{"compound": "BiNbO4", "space_group": "Pnna", "method": "revPBE", "remark": "of the electrons alone, at long wavelengths", "RI": 2.38, "birefringence": 0.0976}
{"compound": "tetragonal ZnF2", "method": "BLYP", "remark": "without LO-TO splitting", "highest phonon wavenumber at q = 0 (without LO–TO splitting) [1/cm]": 471, "experiment": "highest zone-centre phonon = 522 cm⁻¹ (polarized Raman scattering at room temperature)"}
{"compound": "sulvanite-type NbCu3S4", "system": "at the r2SCAN geometry", "method": "DD-RSH-CAM with spin-orbit coupling", "calculated smallest direct band-gap energy Eg,dir [eV]": 3.76}
{"compound": "tetragonal MnPb2O4", "space_group": "P-421c", "method": "hybrid DFT (HSE06)", "cell volume per atom [Å^3/atom]": 15.3, "experiment": "volume = 14.98 Å³/atom (diffraction)"}
{"compound": "Heusler FeCo2Ge", "space_group": "Fm-3m", "method": "DFT (r2SCAN)", "lattice constant a [angstrom]": 5.711, "experiment": "a = 5.743 Å (powder X-ray diffraction)"}
{"compound": "ZnB12O14(OH)10", "space_group": "P21/c", "method": "DFT (r2SCAN)", "lattice constant a [angstrom]": 11.517, "lattice parameter b [angstrom]": 8.573, "unit cell dimension c [angstrom]": 8.667, "interaxial angle β [°]": 102.36}
{"compound": "bixbyite In2O3", "space_group": "Ia-3", "method": "DFT (PBEsol)", "G (polycrystalline average) [GPa]": 60.0, "polycrystalline elastic modulus E [GPa]": 160, "aggregate Poisson's ratio": 0.333, "second-order elastic constant C11 [GPa]": 239, "second-order elastic constant C12 [GPa]": 120, "second-order elastic constant C13 [GPa]": 120, "experiment": "In2O3 (phase not stated): Young's modulus = 160.03 GPa (film, 298 K, crystallised by plasma bombardment at -800 V bias, on glass, 30 nm indentation depth, nanoindentation)"}
{"compound": "Mo2BC", "space_group": "Cmcm", "method": "DFT (r2SCAN)", "cohesion energy [eV atom⁻¹]": 6.55}
{"compound": "Lu5In3", "space_group": "P63/mcm", "method": "DFT (r2SCAN)", "lattice constant a [angstrom]": 8.821, "unit cell dimension c [angstrom]": 6.372}
{"compound": "A15 SnV3", "method": "HSEsol", "remark": "in its own antiferromagnetic order", "total magnetic moment per atom [μ_B/atom]": 0.00}
{"compound": "monazite-type SrSeO4", "method": "DFT (PBEsol)", "formation enthalpy [eV atom⁻¹]": -1.76, "experiment": "formation enthalpy = -1143 kJ/mol (298 K)"}
{"compound": "α-PbAlO4B", "method": "PBE0", "G (polycrystalline average) [GPa]": 52.3, "polycrystalline elastic modulus E [GPa]": 130, "aggregate Poisson's ratio": 0.240, "second-order elastic constant C11 [GPa]": 83.8, "second-order elastic constant C12 [GPa]": 36.3, "second-order elastic constant C13 [GPa]": 78.2}
{"compound": "CsCl-type PdLu", "method": "DFT (PBE)", "cell volume per atom [Å^3/atom]": 20.5, "experiment": "volume = 20.04 Å³/atom (diffraction)"}
{"compound": "Heusler GaFeCo2", "method": "DFT (r2SCAN)", "total magnetic moment per atom [μ_B/atom]": 1.30, "experiment": "net moment = 1.26 μB/atom"}
{"compound": "monoclinic LiN3", "space_group": "C2/m", "method": "B3LYP", "formation enthalpy [eV atom⁻¹]": -0.03, "experiment": "formation enthalpy = 10.8 kJ/mol (298 K)"}
{"compound": "cubic ThO2", "space_group": "Fm-3m", "method": "vdW-DF2", "second-order elastic constant C33 [GPa]": 324, "second-order elastic constant C44 [GPa]": 63.0, "second-order elastic constant C66 [GPa]": 63.0, "experiment": "C44 = 79.7 GPa (fluorite, single crystal)"}